NTe (No. 63), starting from the Cmcm structure by SCAN+rVV10 → volume 18.9 Å³ per atom
MgRhCo₂C (No. 123), under biaxial strain of +2.25% in the (001) plane by SevenNet-0 (machine-learned potential) → volume 12.1 Å³ per atom
CdZn (No. 221) by DFT-HSE06 → volume 19.0 Å³ per atom
C₂₄H₁₈N₆ (No. 2), under 1 GPa pressure by PET-OMAD-S+D3(BJ) (machine-learned potential) → volume 8.8 Å³ per atom; vs experiment: C24H18N6 (P-1) at ambient pressure: volume 10.20 Å³/atom (298 K, diffraction)
AgCNSe (No. 58), under biaxial strain of +2.4% in the (010) plane by DFT-r2SCAN → volume 23.1 Å³ per atom
HfPdCdAl (No. 216) by DFT (LDA) → volume 16.9 Å³ per atom
α-mercury sulfide by rev-vdW-DF2 → volume 24.1 Å³ per atom; vs experiment: volume 23.55 Å³/atom (diffraction)
MoCoSi (No. 62) by DFT-r2SCAN → volume 12.4 Å³ per atom
Sn4TeS7 (P3m1), -1.5% biaxial strain in the (0001) plane by rVV10 → volume 24.7 Å³ per atom
orthorhombic lanthanum titanium trioxide by DFT-PBEsol → volume 12.1 Å³ per atom; vs experiment: volume 12.52 Å³/atom (diffraction)
MgCd₃S₂Se₂ (No. 160), under biaxial strain of +1% in the (0001) plane by DFT-HSE06 → volume 21.2 Å³ per atom
Y2AsTe (R-3m) by DFT-r2SCAN → volume 27.0 Å³ per atom
AuRhS2 (P63/mmc) by SevenNet-0 (machine-learned potential) → volume 20.3 Å³ per atom
Pd₂Se₃ (No. 166) by rev-vdW-DF2 → volume 19.6 Å³ per atom
FrK₂Cu₃Sb₂ (No. 166) by DFT-r2SCAN → volume 30.5 Å³ per atom
Sn₃Ge₂Si₇ (No. 156), under biaxial strain of -1% in the (112̄0) plane by GFN1-xTB (tight binding) → volume 24.4 Å³ per atom